Calculated properties

Al<sub>3</sub>CuMoNb (P6<sub>3</sub>mc) by DFT-PBEsol => E<sub>f</sub> -0.3 eV per atom
Al<sub>7</sub>Zn<sub>2</sub>Sr<sub>3</sub> (C2/m), neutral vacant aluminum site (7-fold site), simulation box of 36 atoms by DFT-PBEsol => N(E) within ~0.4 eV of E<sub>F</sub> 0.401 states/eV per atom
Ni<sub>12</sub>PtSb<sub>3</sub> (P4/mmm) by DFT-PBEsol => C33 285.3 GPa, C44 98.83 GPa, isotropic Poisson ratio (VRH) 0.320
Ga<sub>3</sub>In<sub>5</sub>Te<sub>3</sub>Se<sub>5</sub> (P1), neutral vacant selenium site (site 1 of 5), 32-atom supercell, referenced to the pure elements by DFT (LDA) (remark: doubtful: it includes the strain energy of another functional's geometry) => formation energy 2.4 eV
vanadium digermanide (I4/mmm), (100) surface plane, 9.7 Å slab by WC => N(E) within ~0.2 eV of E<sub>F</sub> 0.606 states/eV per atom
AlGa<sub>4</sub>Co<sub>5</sub> (P4/mmm), (110) surface plane, 4.0 Å slab by DFT (r2SCAN) => net magnetic moment μ 0.7 μ_B/atom
PdAl (P213), Hf substituting for Pd, 1 in 16 by HISS => N(E) within ~0.4 eV of E<sub>F</sub> 0.172 states/eV per atom
TlRbCsSb (Imm2), (010) surface plane, 6.2 Å slab by optB88-vdW (remark: doubtful: it includes the strain energy of another functional's geometry) => specific surface energy 0.2 J/m²
CuPd<sub>2</sub>Y<sub>3</sub> (P-3m1), silver-for-palladium substitution (site 3 of 3), 1/12 substitution by SG4 => N(E) within ~0.4 eV of E<sub>F</sub> 0.689 states/eV per atom
In3AlN2P2 (Amm2), neutral Al vacancy, 32-atom cell, from the pure elements by r2SCAN+D3(BJ) => formation energy 3.9 eV
Sn<sub>4</sub>PbS<sub>5</sub> (I4), (100) surface plane, 4.6 Å slab by MACE-MPA-0 (machine-learned potential) => specific surface energy 0.2 J/m²
Sc<sub>6</sub>C<sub>2</sub>Bi<sub>3</sub> (I4/mmm), (101) surface plane, 4.3 Å slab by r2SCAN+SOC (remark: doubtful: it includes the strain energy of another functional's geometry) => specific surface energy 1.0 J/m²
Sc4IrBi2 (I4/mcm), (100) surface, 11.0 Å film by SOGGA => N(E) within ~0.2 eV of E<sub>F</sub> 0.685 states/eV per atom
Nb<sub>2</sub>Hf<sub>2</sub>CN<sub>3</sub> (P2/m), (110) surface plane, 10.7 Å slab by HISS => work function Φ 3.7 eV
CoTeBr (Pmmn), 2D form, 1L nanosheet by vdW-DF => calculated band gap 0.0 eV
VGe (P2<sub>1</sub>3) by PET-OMat-S (machine-learned potential) => cell volume per atom 15 Å^3/atom
Pd<sub>4</sub>Zr<sub>3</sub>P<sub>4</sub> (Immm), tellurium-for-phosphorus substitution (8-fold site), 1/12 substitution by DFT-PBEsol => N(E) within ~0.4 eV of E<sub>F</sub> 0.400 states/eV per atom
IrRu<sub>3</sub>Hf<sub>4</sub>, thin film exposing the (100) face, ~11 Å thick ({110} of the parent cubic lattice) by DFT-PBEsol => work function Φ 4.5 eV
Nb4VIr5 (P4/mmm) by DFT-PBEsol => lowest ω<sub>opt</sub>(Γ) (< 0 if imaginary) 50.40 1/cm
NiLaSi<sub>2</sub> (R-3m), (11-20) surface plane, 7.8 Å slab by DFT (LDA) => work function Φ 3.8 eV
Tl3SCl (C2/m), neutral Tl interstitial, 30-atom cell, from the pure elements by SevenNet-l3i5 (machine-learned potential) (remark: doubtful: it includes the strain energy of another functional's geometry) => formation energy 1.0 eV
Na5Cl4Br (C2/m), (110) surface, 3.8 Å film by DFT-PBEsol => specific surface energy 0.4 J/m²
SnCdRb<sub>2</sub>Te<sub>4</sub> (I-42m), (100) surface plane, 13.1 Å slab by hybrid DFT (HSE06) => ionization potential (IP) 5.8 eV
Ni5Sn (Cmmm), (100) surface, 7.3 Å film by hybrid DFT (HSE06) (remark: doubtful: the run may have ended in a false, metastable or unconverged electronic or spin state) => N(E) within ~0.2 eV of E<sub>F</sub> 0.252 states/eV per atom, spin polarisation of the electronic states near the Fermi level -10.81 %, maximum spin magnetic moment on a single atom 0.932 μ_B
NaLiZnSe2 (110) (No. 12), d_slab = 15.2 Å by optB88-vdW => CBM depth below vacuum 3.5 eV
Ga<sub>2</sub>In<sub>2</sub>P<sub>3</sub>As (Pm), germanium-for-indium substitution (site 1 of 4), 1/8 substitution by hybrid DFT (HSE06) (remark: doubtful) => total spin moment per cell 0.000 μ_B, maximum spin magnetic moment on a single atom 0.000 μ_B
Sc3Ni2Ga (P4/mmm), (110) surface, 6.7 Å film by MACE-MPA-0 (machine-learned potential) => specific surface energy 1.2 J/m²
Tl2ZrSe3 (P21/m) by DFT (LDA) => calculated min. direct gap 0.525 eV
ZrCoGe (P4/nmm), (100) surface, 5.7 Å film by DFT (r2SCAN) => specific surface energy 2.2 J/m²
Al<sub>4</sub>In<sub>4</sub>As<sub>5</sub>PSb<sub>2</sub> (P1) by hybrid DFT (HSE06) => mixing energy relative to In<sub>2</sub>Al<sub>2</sub>P<sub>3</sub>Sb and In<sub>2</sub>Al<sub>2</sub>As<sub>3</sub>Sb in the Cm structure 1.196 meV/atom, hole eff. mass (directional harmonic avg.) 0.186 m_0
D019 Ir<sub>3</sub>Mo by DFT (r2SCAN) => cell volume per atom 14 Å^3/atom [measured: volume = 14.29 Å³/atom (diffraction)]
ZnCuHf (P-6m2), (11-20) surface plane, 8.6 Å slab by hybrid DFT (HSE06) => work function Φ 4.4 eV